DFT results

LiTa3O8 [P21/c] / r2SCAN meta-GGA / pressure derivative of the highest mode frequency: 2.9 cm-1/GPa / γi of the highest-frequency mode: 0.37 / minimum Grüneisen coefficient of vibrational modes with wavenumbers of at least 50 cm-1: -0.3 / bulk modulus: 120 GPa
VSi2 [Fddd] / r2SCAN meta-GGA / pressure derivative of the highest mode frequency: 3.5 cm-1/GPa / γi of the highest-frequency mode: 1.33 / minimum Grüneisen coefficient of vibrational modes with wavenumbers of at least 50 cm-1: 0.86 / bulk modulus: 180 GPa; vs measured: VSi2 (P6222): bulk modulus = 167.2 GPa (single crystal, Hill average of measured single-crystal elastic constants)
Cs3AlGe2O7 [No. 15] / r2SCAN meta-GGA / pressure derivative of the highest mode frequency: 4.9 cm-1/GPa / γi of the highest-frequency mode: 0.18 / minimum Grüneisen coefficient of vibrational modes with wavenumbers of at least 50 cm-1: -0.11 / bulk modulus: 33 GPa
Tl2Zr3OF12 [R-3m] / r2SCAN meta-GGA / pressure derivative of the highest mode frequency: 4.6 cm-1/GPa / γi of the highest-frequency mode: 0.44 / minimum Grüneisen coefficient of vibrational modes with wavenumbers of at least 50 cm-1: 0.2 / bulk modulus: 62 GPa